formula & space group & case & experimental value & method & atomic volume [Å³ per atom] \\
\hline
Cu2CdIn2Se5 & Cm & -0.8% biaxial strain in the (001) plane & - & SevenNet-l3i5 (machine-learned potential) & 26.1 \\
TaSn2SSe5 & P3m1 & - & - & r2SCAN+D3(BJ) & 24.3 \\
NbWMoSe6 & Cm & at 3 GPa & - & GFN1-xTB (tight binding) & 17.6 \\
C$_{4}$H$_{12}$F$_{4}$O$_{2}$Se$_{2}$Sn$_{2}$ & P$\bar{1}$ & +2.4% [100] uniaxial strain & - & r2SCAN+D3(BJ) & 11.9 \\
zirconium cobalt nickel silicide Zr$_{4}$Co$_{3}$NiSi$_{4}$ & I$\bar{4}$2m & ε$_{biax}$ = +1.5% in the (001) plane & - & SevenNet-0 (machine-learned potential) & 16.8 \\
platinum palladium silicide Pt$_{2}$PdSi$_{2}$ & P4/mbm & - & - & r2SCAN meta-GGA & 14.4 \\
C$_{6}$H$_{12}$N$_{3}$OP & R3m & - & volume = 7.89 Å³/atom (diffraction) & r2SCAN+D3(BJ) & 7.7 \\
intermetallic AuRh$_{7}$ & Fm$\bar{3}$m & - & - & SevenNet-0 (machine-learned potential) & 14.7 \\
copper bismuth telluride CuBiTe$_{2}$ & I$\bar{4}$2d & - & - & DFT-LDA & 32.7 \\
manganese nitride Mn$_{2}$N & P6$_{3}$/mmc & - & - & PET-OMat-S (machine-learned potential) & 8.8 \\
GaHNaSb & P6$_{3}$mc & - & - & GGA-PBEsol & 21.6 \\
ZrMo2C2 & Immm & - & - & GGA-PBEsol & 13.1 \\